Relaxed structures from a DFT study of Pd on Si's site in HfSiO4 (I41/amd)

They can include metastable forms and reference structures, such as a clean host or a free molecule. Learned potentials proposed many of the starting structures, and made any amorphous part.

A periodic cell (Hf42O168PdSi41, charge -4), relaxed in r2SCAN:
252
Lattice="-13.1625 0 5.9708 -6.5812 -13.1625 0 3.2906 3.2906 14.927" pbc="T T T"
O -4.465 -8.249 0.318
Si -3.288 -4.978 0.769
O -6.56 -12.802 1.005
O -6.72 -10.207 0.994
O -9.869 -12.754 1.839
O -3.29 -3.737 1.829
O -3.323 -6.172 1.87
Si -6.586 -4.941 2.244
Hf -3.264 -1.654 2.251
O -7.817 -8.211 2.687
O -5.366 -8.177 2.667
O -5.359 -1.655 2.654
O -1.22 -1.638 2.678
Pd -5.956 -11.283 2.775
O -11.941 -11.509 3.331
O -7.805 -4.935 3.324
O -5.378 -4.928 3.334
O -7.818 -11.609 3.537
Si -6.579 -8.237 3.738
Hf -3.293 -4.987 3.719
Hf -9.874 -4.941 3.742
Si -6.568 -1.652 3.739
Hf -9.772 -11.535 3.781
O -9.862 -2.873 4.148
O -9.88 -9.438 4.177
O -9.886 -7.005 4.167
O -3.276 -6.994 4.21
O -3.291 -2.893 4.16
O -3.309 -0.461 4.166
O -13.223 -9.426 4.825
O -13.055 -6.98 4.784
O -6.584 -6.994 4.816
O -6.577 -2.87 4.814
O -6.551 -0.445 4.824
O -6.624 -9.38 4.905
O 0.018 -0.468 4.886
Hf -13.198 -11.524 5.222
Hf -6.671 -11.511 5.233
Hf -6.578 -4.944 5.226
Si -3.298 -1.675 5.235
Si -9.863 -1.645 5.219
Si -9.897 -8.221 5.25
Hf -13.16 -4.928 5.258
O -15.23 -11.732 5.577
O -11.072 -4.915 5.64
O -11.124 -11.553 5.661
O -17.586 -11.411 5.655
O -8.647 -4.933 5.653
O -4.512 -4.939 5.657
O -2.063 -4.934 5.661
O -8.706 -11.507 5.767
O -15.162 -7.756 6.162
O -11.112 -8.221 6.331
O -8.685 -8.208 6.341
O -4.495 -8.242 6.328
O -8.635 -1.655 6.283
O -4.509 -1.67 6.326
O -2.087 -1.658 6.326
O -11.059 -1.635 6.309
Hf -13.239 -8.24 6.723
Hf -6.59 -8.227 6.726
Si -9.867 -4.911 6.73
Si -3.29 -4.941 6.723
Hf -6.588 -1.634 6.725
Hf -13.16 -1.526 6.683
Si -9.954 -11.518 6.772
Si -16.391 -11.313 6.818
O -13.01 -10.314 7.142
O -15.555 -9.91 7.094
O -13.111 -6.156 7.14
O -6.585 -6.147 7.141
O -13.161 -3.728 7.131
O -6.581 -3.713 7.141
O -6.597 -10.278 7.193
O -6.597 0.415 7.175
O -0.013 0.408 7.193
O -3.291 -6.155 7.809
O -9.878 -6.131 7.811
O -9.859 -3.697 7.808
O -3.293 -3.726 7.808
O -3.352 0.424 7.849
O -9.71 0.479 7.812
O -9.937 -10.301 7.855
Si -13.176 -11.505 8.228
O -17.353 -10.576 8.171
Hf -16.469 -8.424 8.155
Hf -9.897 -8.217 8.222
Hf -3.29 -8.23 8.24
Si -13.154 -4.932 8.208
Si -6.583 -4.93 8.214
Hf -9.877 -1.563 8.188
Hf -3.299 -1.647 8.225
Si -0.023 1.648 8.232
O -14.374 -8.175 8.626
O -7.811 -8.213 8.645
O -5.365 -8.212 8.647
O -7.803 -1.658 8.631
O -5.369 -1.65 8.645
O -11.922 -1.632 8.645
O -1.228 -1.646 8.636
O -11.939 -8.211 8.666
O -14.388 -11.459 9.321
O -11.971 -11.535 9.336
O -14.368 -4.948 9.298
O -11.944 -4.931 9.305
O -7.795 -4.93 9.299
O -5.365 -4.934 9.289
O -1.24 1.643 9.315
O 1.198 1.649 9.309
Hf -9.898 -11.512 9.732
Si -13.174 -8.206 9.714
Si -6.589 -8.222 9.717
Hf -9.876 -4.921 9.702
Hf -3.284 -4.943 9.704
Si -13.151 -1.619 9.704
Si -6.594 -1.643 9.711
Si -0.004 -1.64 9.704
Hf -16.531 -11.558 9.778
O -9.87 -9.438 10.15
O -9.867 -6.999 10.136
O -3.278 -7.014 10.132
O -9.861 -2.882 10.139
O -3.292 -2.854 10.119
O -9.881 -0.457 10.141
O -3.298 -0.426 10.137
O -16.373 -9.452 10.153
O -13.171 -9.422 10.803
O -6.596 -9.445 10.787
O -13.166 -7 10.809
O -6.591 -6.999 10.788
O -13.16 -2.865 10.773
O -6.591 -2.859 10.79
O -6.604 -0.428 10.792
O -0.007 -0.426 10.783
Hf -13.191 -11.501 11.198
Si -16.434 -8.226 11.215
Si -9.862 -8.214 11.217
Si -3.27 -8.227 11.241
Hf -13.167 -4.922 11.194
Hf -6.579 -4.938 11.201
Si -9.873 -1.673 11.212
Si -3.295 -1.644 11.208
Hf -0.01 1.649 11.203
O -17.691 -11.535 11.624
O -11.089 -4.934 11.622
O -8.654 -4.936 11.62
O -4.51 -4.896 11.583
O -2.076 -4.913 11.563
O -4.522 1.648 11.631
O -2.09 1.639 11.628
O 2.065 1.606 11.586
O -15.234 -11.534 11.673
O -4.531 -8.223 12.248
O -15.23 -8.227 12.319
O -11.083 -8.217 12.291
O -8.648 -8.218 12.299
O -11.081 -1.673 12.299
O -8.655 -1.647 12.292
O -4.519 -1.641 12.275
O -2.076 -1.626 12.278
Hf -13.159 -8.217 12.709
Hf -6.543 -8.227 12.716
Si -9.871 -4.938 12.696
Si -3.282 -4.908 12.658
Hf -13.166 -1.634 12.687
Hf -6.581 -1.64 12.697
Hf -0.003 -1.648 12.693
Si -9.898 1.639 12.709
Si -3.304 1.641 12.707
O -13.154 -10.295 13.115
O -6.597 -10.314 13.099
O -13.149 -6.148 13.114
O -6.578 -6.138 13.102
O -13.155 -3.714 13.105
O -6.593 -3.711 13.103
O -6.576 0.428 13.112
O -0.013 0.427 13.1
O -3.274 -6.132 13.678
O -3.282 -3.685 13.724
O -16.477 -10.307 13.79
O -9.879 -10.3 13.778
O -9.874 -6.153 13.775
O -9.866 -3.722 13.776
O -9.899 0.421 13.788
O -3.303 0.424 13.783
Hf -9.857 -8.226 14.2
Si -13.151 -4.928 14.185
Si -6.583 -4.926 14.187
Hf -9.878 -1.651 14.195
Hf -3.286 -1.663 14.208
Si -6.579 1.647 14.186
Si -0.009 1.638 14.187
Hf -3.252 -8.225 14.37
O -5.403 -8.253 14.562
O -14.37 -8.221 14.614
O -11.94 -8.22 14.607
O -7.804 -8.221 14.633
O -11.947 -1.651 14.603
O -1.213 -1.654 14.603
O -7.801 -1.645 14.606
O -5.374 -1.645 14.596
O -14.375 -4.93 15.249
O -7.804 1.641 15.25
O -11.935 -4.926 15.262
O -7.806 -4.942 15.256
O -5.379 -4.89 15.262
O -5.364 1.643 15.266
O -1.231 1.639 15.257
O 1.199 1.626 15.262
Hf -3.28 -5.025 15.635
Si -13.153 -8.221 15.699
Si -6.557 -8.238 15.7
Hf -9.862 -4.941 15.689
Si -6.581 -1.652 15.685
Hf -9.885 1.644 15.682
Hf -3.286 1.646 15.69
O -16.44 -9.444 16.107
O -9.864 -9.442 16.093
O -9.873 -7.01 16.09
O -9.856 -2.864 16.091
O -3.304 -2.837 16.074
O -9.887 -0.444 16.087
O -3.295 -0.415 16.107
O -13.15 -9.456 16.744
O -13.16 -2.859 16.739
O -13.15 -6.992 16.757
O -6.549 -7.014 16.769
O -6.592 -2.866 16.764
O -6.572 -0.429 16.753
Si -9.852 -8.225 17.18
Hf -6.552 -4.96 17.182
Hf -13.156 -4.936 17.177
Si -9.869 -1.651 17.178
Hf -6.586 1.653 17.17
O -8.663 1.591 17.54
O -8.646 -4.972 17.578
O -11.07 -4.89 17.58
O -4.5 1.65 17.59
O -11.087 -8.226 18.227
O -11.092 -1.667 18.246
O -8.643 -1.632 18.237
O -15.198 -8.227 18.25
Si -9.872 1.609 18.634
Hf -13.155 -8.227 18.743
Si -9.855 -4.921 18.667
O -13.264 -3.703 19.01
O -6.619 2.826 19.034
O -13.059 -6.109 19.079
O -9.868 2.845 19.643
O -9.867 0.394 19.703
Si -13.11 -4.873 20.148
O -11.955 -1.645 20.565

A periodic cell (Hf42O168PdSi41, charge -3, atomic moments summing to 0.9 μB), relaxed in r2SCAN with forces of up to 0.10 eV/Å left:
252
Lattice="-13.1625 0 5.9708 -6.5812 -13.1625 0 3.2906 3.2906 14.927" pbc="T T T"
O -4.475 -8.146 0.302
Si -3.289 -4.932 0.742
O -6.35 -10.142 0.858
O -6.549 -12.771 0.968
O -9.915 -12.754 1.816
O -3.282 -6.147 1.822
O -3.296 -3.717 1.822
Si -6.578 -4.925 2.229
Pd -7.285 -11.004 2.344
Hf -3.281 -1.628 2.251
O -7.807 -8.169 2.635
O -5.351 -8.198 2.646
O -5.378 -1.67 2.632
O -1.233 -1.648 2.689
O -11.971 -11.537 3.341
O -7.796 -4.932 3.31
O -5.364 -4.932 3.312
O -7.974 -12.194 3.737
Si -6.581 -8.245 3.704
Hf -9.871 -4.94 3.725
Hf -3.285 -4.943 3.716
Si -6.577 -1.653 3.729
Hf -9.819 -11.543 3.811
O -9.863 -9.422 4.138
O -9.865 -2.87 4.132
O -9.875 -6.998 4.154
O -3.285 -7.002 4.152
O -3.29 -2.895 4.162
O -3.474 -0.478 4.165
O -13.16 -9.439 4.808
O -6.608 -9.419 4.833
O -13.157 -7.005 4.809
O -6.578 -7.012 4.789
O -6.577 -2.872 4.805
O -6.583 -0.444 4.817
O 0.177 -0.545 4.904
Hf -6.579 -11.581 5.134
Hf -13.161 -11.522 5.218
Si -9.871 -8.221 5.228
Hf -6.58 -4.954 5.214
Hf -13.161 -4.917 5.245
Si -9.866 -1.652 5.211
Si -3.325 -1.673 5.233
O -17.603 -11.544 5.575
O -11.081 -4.935 5.632
O -8.653 -4.934 5.633
O -4.509 -4.944 5.636
O -2.07 -4.949 5.637
O -15.215 -11.517 5.654
O -11.118 -11.509 5.681
O -8.679 -11.34 5.779
O -15.216 -8.226 6.285
O -11.091 -8.227 6.306
O -8.67 -8.21 6.324
O -4.498 -8.223 6.313
O -11.074 -1.66 6.285
O -4.518 -1.694 6.341
O -8.649 -1.65 6.289
O -2.084 -1.628 6.288
Si -16.456 -11.518 6.723
Hf -6.586 -8.256 6.697
Hf -13.163 -8.231 6.718
Si -9.869 -4.927 6.713
Si -3.289 -4.94 6.708
Hf -6.593 -1.648 6.72
Hf -13.163 -1.511 6.685
Si -9.914 -11.47 6.771
O -13.164 -10.3 7.139
O -13.158 -6.168 7.135
O -6.591 -6.161 7.115
O -13.166 -3.738 7.115
O -6.592 -3.726 7.122
O -6.585 0.421 7.137
O -6.561 -10.274 7.164
O -0.027 0.406 7.151
O -16.468 -10.285 7.776
O -3.287 -6.152 7.792
O -9.877 -6.143 7.795
O -9.864 -3.716 7.796
O -3.282 -3.722 7.787
O -9.876 0.421 7.79
O -3.318 0.444 7.819
O -9.962 -10.277 7.874
Si -13.184 -11.521 8.218
Si -6.592 -11.517 8.192
Hf -16.473 -8.241 8.201
Hf -9.876 -8.214 8.223
Hf -3.293 -8.229 8.22
Si -13.162 -4.934 8.199
Si -6.591 -4.947 8.193
Hf -9.895 -1.625 8.203
Hf -3.295 -1.631 8.204
O -14.384 -8.228 8.62
O -11.948 -8.217 8.632
O -7.807 -8.223 8.631
O -5.36 -8.216 8.629
O -11.939 -1.668 8.612
O -7.805 -1.654 8.618
O -1.226 -1.654 8.62
O -5.371 -1.646 8.631
O -14.383 -11.518 9.301
O -11.958 -11.527 9.296
O -14.377 -4.955 9.284
O -11.945 -4.95 9.285
O -7.801 -4.942 9.281
O -5.369 -4.941 9.261
O 1.211 1.633 9.278
O -1.226 1.656 9.288
O -18.508 -11.523 9.47
Hf -16.601 -11.52 9.734
Hf -9.89 -11.504 9.718
Si -13.172 -8.227 9.7
Si -6.582 -8.225 9.698
Hf -9.878 -4.927 9.695
Hf -3.289 -4.926 9.674
Si -13.146 -1.654 9.698
Si -6.593 -1.646 9.699
Si -0.006 -1.644 9.692
O -16.45 -9.432 10.121
O -9.866 -9.431 10.144
O -9.87 -6.999 10.121
O -3.286 -7.001 10.114
O -9.873 -2.875 10.125
O -3.291 -2.843 10.093
O -9.869 -0.45 10.126
O -3.29 -0.419 10.115
O -13.159 -9.438 10.785
O -6.585 -9.444 10.772
O -13.168 -7.015 10.783
O -6.585 -7.003 10.77
O -13.173 -2.908 10.755
O -6.592 -2.866 10.772
O -6.585 -0.437 10.785
O -0.009 -0.429 10.772
Hf -13.191 -11.518 11.169
Si -16.451 -8.224 11.197
Si -9.864 -8.21 11.209
Si -3.29 -8.22 11.207
Hf -13.164 -4.94 11.185
Hf -6.584 -4.937 11.178
Si -9.865 -1.657 11.203
Si -3.289 -1.638 11.187
Hf -0.003 1.65 11.177
O -4.513 -4.867 11.541
O -2.068 -4.87 11.547
O -11.088 -4.943 11.61
O -8.657 -4.934 11.604
O -4.513 1.65 11.609
O -2.078 1.647 11.611
O 2.071 1.602 11.565
O -17.657 -11.547 11.716
O -15.209 -11.516 11.651
O -4.529 -8.224 12.243
O -15.233 -8.225 12.28
O -11.085 -8.211 12.28
O -8.649 -8.21 12.284
O -11.051 -1.694 12.317
O -8.64 -1.65 12.275
O -4.508 -1.636 12.261
O -2.069 -1.633 12.261
Si -3.293 -4.886 12.616
Hf -13.159 -8.231 12.687
Hf -6.557 -8.222 12.699
Si -9.87 -4.94 12.687
Hf -13.147 -1.649 12.679
Hf -6.577 -1.642 12.681
Hf 0.005 -1.64 12.677
Si -9.838 1.637 12.724
Si -3.297 1.651 12.686
O -13.149 -10.296 13.102
O -6.582 -10.306 13.088
O -13.152 -6.161 13.1
O -6.59 -6.137 13.077
O -13.154 -3.729 13.092
O -6.581 -3.713 13.088
O -6.571 0.424 13.102
O 0.004 0.43 13.089
O -3.304 -6.123 13.612
O -3.29 -3.675 13.705
O -16.419 -10.302 13.8
O -9.875 -10.293 13.762
O -9.871 -6.155 13.768
O -9.861 -3.731 13.773
O -9.825 0.418 13.804
O -3.295 0.433 13.761
Hf -9.857 -8.226 14.189
Si -13.151 -4.941 14.17
Si -6.586 -4.931 14.167
Hf -9.865 -1.656 14.189
Hf -3.286 -1.635 14.182
Si -6.57 1.645 14.172
Si -0.002 1.645 14.175
Hf -3.256 -8.237 14.268
O -14.374 -8.223 14.592
O -11.941 -8.224 14.592
O -7.801 -8.229 14.605
O -5.395 -8.201 14.566
O -7.791 -1.656 14.592
O -11.941 -1.649 14.6
O -5.362 -1.643 14.585
O -1.211 -1.632 14.582
O -14.372 -4.939 15.238
O -7.803 -4.931 15.245
O -5.374 -4.928 15.239
O -1.23 1.639 15.239
O -11.938 -4.936 15.254
O -7.782 1.646 15.253
O -5.355 1.645 15.254
O 1.201 1.641 15.258
Hf -3.271 -4.94 15.569
Si -13.158 -8.225 15.671
Si -6.571 -8.23 15.691
Hf -9.861 -4.942 15.677
Si -6.574 -1.65 15.668
Hf -9.869 1.639 15.67
Hf -3.283 1.65 15.676
O -16.454 -9.44 16.091
O -9.879 -9.441 16.085
O -9.871 -7.012 16.092
O -9.868 -2.872 16.087
O -3.28 -2.82 16.056
O -9.87 -0.447 16.087
O -3.296 -0.408 16.086
O -13.156 -9.448 16.738
O -13.158 -7 16.737
O -6.636 -6.994 16.749
O -13.16 -2.86 16.739
O -6.582 -2.862 16.749
O -6.572 -0.431 16.742
Si -9.871 -8.231 17.177
Hf -13.156 -4.933 17.153
Hf -6.569 -4.941 17.165
Si -9.869 -1.658 17.169
Hf -6.575 1.645 17.154
O -8.65 1.599 17.538
O -11.08 -4.933 17.574
O -8.653 -4.927 17.575
O -4.507 1.647 17.579
O -15.21 -8.228 18.213
O -11.103 -8.226 18.239
O -11.092 -1.656 18.236
O -8.648 -1.656 18.239
Si -9.872 1.606 18.617
Hf -13.17 -8.228 18.664
Si -9.865 -4.93 18.659
O -13.14 -3.707 19.044
O -6.569 2.845 19.047
O -13.157 -6.135 19.052
O -9.87 2.847 19.621
O -9.876 0.396 19.691
Si -13.138 -4.917 20.132
O -11.951 -1.651 20.555

A periodic cell (Hf42O168PdSi41, charge -1, atomic moments summing to 0.9 μB), relaxed in r2SCAN:
252
Lattice="-13.1625 0 5.9708 -6.5812 -13.1625 0 3.2906 3.2906 14.927" pbc="T T T"
O -4.472 -8.134 0.303
Si -3.284 -4.935 0.745
O -6.225 -10.185 0.801
O -6.639 -12.711 0.963
O -9.876 -12.755 1.83
O -3.276 -6.149 1.827
O -3.288 -3.719 1.826
Pd -6.929 -11.174 2.239
Si -6.574 -4.929 2.235
Hf -3.284 -1.644 2.25
O -7.761 -8.336 2.615
O -5.343 -8.221 2.647
O -5.366 -1.655 2.649
O -1.222 -1.609 2.677
O -11.958 -11.518 3.327
O -7.792 -4.936 3.314
O -5.359 -4.934 3.314
O -5.393 -11.462 3.514
O -7.917 -11.879 3.677
Si -6.561 -8.252 3.721
Hf -9.866 -4.944 3.731
Hf -3.281 -4.945 3.725
Si -6.577 -1.649 3.734
Hf -9.899 -11.554 3.829
O -9.837 -7.027 4.139
O -3.284 -7.01 4.146
O -9.866 -2.875 4.144
O -9.867 -9.455 4.162
O -3.284 -2.883 4.156
O -3.386 -0.462 4.173
O -13.155 -9.446 4.813
O -6.616 -9.446 4.828
O -13.147 -7.011 4.807
O -6.591 -7.017 4.784
O -6.58 -2.867 4.809
O -6.58 -0.434 4.816
O 0.082 -0.493 4.895
Hf -13.183 -11.519 5.234
Si -9.863 -8.234 5.233
Hf -13.158 -4.928 5.234
Hf -6.577 -4.945 5.215
Si -9.869 -1.651 5.217
Si -3.306 -1.673 5.242
Hf -6.589 -11.563 5.27
O -17.612 -11.6 5.552
O -11.08 -4.947 5.634
O -8.652 -4.941 5.635
O -4.507 -4.943 5.634
O -2.068 -4.942 5.635
O -15.224 -11.517 5.656
O -11.124 -11.522 5.678
O -8.689 -11.48 5.777
O -15.214 -8.231 6.291
O -11.085 -8.221 6.306
O -8.66 -8.229 6.325
O -4.506 -8.235 6.298
O -4.514 -1.678 6.329
O -11.085 -1.645 6.293
O -8.656 -1.641 6.302
O -2.08 -1.644 6.311
Si -16.473 -11.526 6.709
Hf -13.155 -8.225 6.718
Hf -6.584 -8.245 6.71
Si -9.868 -4.934 6.717
Si -3.287 -4.941 6.708
Hf -13.165 -1.569 6.705
Hf -6.588 -1.649 6.723
Si -9.928 -11.507 6.784
O -13.167 -10.299 7.141
O -6.588 -6.162 7.115
O -13.157 -6.149 7.128
O -13.162 -3.708 7.129
O -6.592 -3.726 7.121
O -6.593 0.426 7.143
O -6.578 -10.294 7.164
O -0.003 0.412 7.174
O -16.496 -10.295 7.771
O -3.287 -6.157 7.784
O -9.87 -6.148 7.8
O -9.872 -3.715 7.793
O -3.286 -3.725 7.79
O -9.905 0.435 7.805
O -3.348 0.428 7.844
O -9.943 -10.29 7.857
Si -13.189 -11.516 8.223
Hf -16.453 -8.233 8.198
Hf -9.87 -8.22 8.227
Hf -3.289 -8.233 8.205
Si -13.159 -4.924 8.203
Si -6.588 -4.945 8.195
Hf -9.887 -1.633 8.208
Hf -3.294 -1.643 8.22
Si -0.008 1.645 8.229
O -14.377 -8.225 8.619
O -11.944 -8.217 8.629
O -7.798 -8.226 8.63
O -5.362 -8.225 8.621
O -5.373 -1.652 8.63
O -11.953 -1.62 8.613
O -7.806 -1.647 8.623
O -1.216 -1.65 8.626
O -14.406 -11.512 9.294
O -11.971 -11.518 9.308
O -14.373 -4.943 9.286
O -11.942 -4.941 9.287
O -7.799 -4.94 9.281
O -5.367 -4.942 9.264
O -1.228 1.649 9.305
O 1.214 1.644 9.3
Hf -16.536 -11.516 9.716
Hf -9.89 -11.51 9.732
Si -13.165 -8.226 9.703
Si -6.577 -8.228 9.702
Hf -9.873 -4.93 9.701
Hf -3.287 -4.929 9.671
Si -13.154 -1.635 9.712
Si -6.591 -1.645 9.703
Si 0.002 -1.644 9.7
O -16.438 -9.441 10.111
O -9.865 -9.434 10.141
O -9.864 -7.003 10.125
O -3.292 -7.002 10.099
O -9.877 -2.864 10.116
O -3.287 -2.848 10.1
O -9.875 -0.434 10.125
O -3.29 -0.421 10.129
O -13.161 -9.439 10.785
O -6.583 -9.443 10.784
O -13.163 -7.012 10.783
O -6.579 -7.008 10.776
O -13.162 -2.885 10.763
O -6.592 -2.863 10.78
O -6.586 -0.432 10.785
O 0.001 -0.429 10.781
Hf -13.182 -11.518 11.188
Si -16.449 -8.231 11.191
Si -9.862 -8.215 11.211
Si -3.292 -8.222 11.175
Hf -13.158 -4.937 11.189
Hf -6.581 -4.935 11.179
Si -9.869 -1.65 11.201
Si -3.286 -1.642 11.194
Hf 0.002 1.648 11.198
O -4.51 -4.867 11.547
O -15.225 -11.52 11.623
O -11.083 -4.938 11.611
O -8.652 -4.932 11.605
O -2.065 -4.883 11.559
O 2.079 1.619 11.592
O -4.512 1.651 11.617
O -2.074 1.651 11.621
O -17.659 -11.539 11.673
O -4.515 -8.232 12.24
O -15.235 -8.229 12.276
O -11.081 -8.216 12.284
O -8.646 -8.216 12.291
O -11.067 -1.674 12.302
O -8.646 -1.649 12.277
O -4.504 -1.642 12.271
O -2.067 -1.64 12.27
Si -3.293 -4.882 12.62
Hf -13.158 -8.229 12.687
Hf -6.563 -8.221 12.694
Si -9.865 -4.939 12.688
Hf -13.152 -1.655 12.692
Hf -6.578 -1.646 12.687
Hf 0.01 -1.642 12.681
Si -9.847 1.635 12.71
Si -3.293 1.654 12.693
O -13.154 -10.301 13.104
O -6.575 -10.298 13.107
O -13.15 -6.16 13.098
O -6.575 -6.145 13.08
O -13.151 -3.727 13.094
O -6.578 -3.718 13.1
O -6.575 0.424 13.104
O 0.003 0.431 13.098
O -3.323 -6.12 13.628
O -3.28 -3.685 13.727
O -16.43 -10.307 13.784
O -9.87 -10.294 13.773
O -9.863 -6.154 13.769
O -9.852 -3.73 13.775
O -9.842 0.42 13.791
O -3.291 0.435 13.768
Hf -3.249 -8.222 14.135
Hf -9.863 -8.225 14.19
Si -13.149 -4.942 14.172
Si -6.569 -4.941 14.173
Hf -9.864 -1.653 14.188
Hf -3.283 -1.627 14.179
Si -6.573 1.642 14.179
Si 0.003 1.644 14.184
O -14.374 -8.226 14.589
O -11.939 -8.227 14.593
O -7.792 -8.214 14.622
O -5.363 -8.191 14.577
O -11.938 -1.655 14.601
O -7.788 -1.661 14.598
O -5.355 -1.646 14.591
O -1.209 -1.642 14.589
O -14.369 -4.938 15.242
O -5.349 -4.937 15.244
O -7.777 -4.968 15.267
O -11.934 -4.937 15.255
O -7.786 1.639 15.259
O -5.356 1.64 15.258
O -1.219 1.642 15.256
O 1.213 1.629 15.264
Hf -3.252 -4.911 15.577
Si -13.159 -8.227 15.669
Si -6.556 -8.245 15.685
Hf -9.859 -4.943 15.674
Si -6.569 -1.659 15.673
Hf -9.867 1.637 15.674
Hf -3.283 1.649 15.679
O -16.45 -9.444 16.075
O -9.875 -9.443 16.093
O -9.871 -7.013 16.092
O -9.857 -2.876 16.091
O -3.285 -2.845 16.077
O -9.865 -0.445 16.088
O -3.286 -0.419 16.087
O -13.154 -9.448 16.741
O -13.154 -7.007 16.742
O -13.155 -2.861 16.746
O -6.559 -2.88 16.749
O -6.47 -7.044 16.79
O -6.57 -0.443 16.753
Si -9.876 -8.229 17.174
Hf -6.56 -4.955 17.167
Hf -13.152 -4.935 17.151
Si -9.862 -1.657 17.168
Hf -6.574 1.638 17.157
O -8.635 -4.953 17.582
O -11.07 -4.942 17.574
O -8.648 1.611 17.556
O -4.501 1.64 17.577
O -15.222 -8.225 18.2
O -11.096 -8.228 18.247
O -11.081 -1.652 18.243
O -8.643 -1.66 18.242
Si -9.863 1.614 18.638
Hf -13.16 -8.238 18.651
Si -9.856 -4.94 18.66
O -13.126 -3.715 19.045
O -6.558 2.84 19.044
O -13.161 -6.147 19.062
O -9.866 0.411 19.726
O -9.852 2.846 19.674
Si -13.133 -4.922 20.132
O -11.943 -1.648 20.56
